At the PBEsol level, Al2YInN4 [P-42m] shows a ΘD (elastic) of 473.4 K. At the PET-OMAD-S (machine-learned potential) level, Ti3Hg [Pm-3m] shows a GH of 35.18 GPa, a Young's modulus E in the Hill approximation of 96.13 GPa, an elastic constant C11 of 143.2 GPa, an elastic constant C12 of 108.4 GPa, an elastic constant C44 of 56.18 GPa and a ν_VRH of 0.366. According to RPBE, NiPtSi2 [Pmc21] (+2.4% biaxial strain parallel to (010)) has a calculated energy band gap of 0.00 eV. According to HSE06, antiferrodistortive strontium titanate has a calculated energy band gap of 3.36 eV. As measured, it has a band gap of 3.22 eV (perovskite, single crystal, 8 K, photoluminescence). At the PET-OMAD-S (machine-learned potential) level, TiP [Fm-3m] shows a B0 of 145 GPa. According to PBE, Al2YLaO6 [I-42m] (under biaxial strain of +3% in the (001) plane, other dimensions fixed) has an electron effective mass of 0.73 mₑ. At the PBEsol level, ordered Sn0.25Si0.75 [P-3m1] (-1% biaxial strain parallel to (10-10)) (remark: without LO-TO splitting) shows an ω_max(Γ) of 477 cm-1. According to PBEsol, Nb3ZrO8 [P2/m] has a formation enthalpy of -2.82 eV/atom. At the HSE06@PBE level, a two-dimensional crystal of gallium selenide (both in-plane lattice constants changed by +1.2%) shows a calculated energy band gap of 2.69 eV. According to MEAM (force field), Fe2Co [Fmmm] (+1.5% biaxial strain in the (010) plane, other dimensions held) has an E(ε) − E(0) of 7.398 meV atom⁻¹ and an average in-plane normal stress (+ tensile, − compressive) of 6.581 GPa. According to PET-MAD-S 1.6 (machine-learned potential), GaBAsSb [P3m1] (remark: doubtful: it relaxed to a cell whose proportions differ from the given one's by over 8%) has a formation enthalpy of 0.23 eV/atom. According to MACE-MPA-0 (machine-learned potential), magnesium tin nitride [P3m1] (at 4 GPa) has a frequency of the lowest Γ-point optical mode (negative values denote imaginary frequencies) of 116.3 cm-1.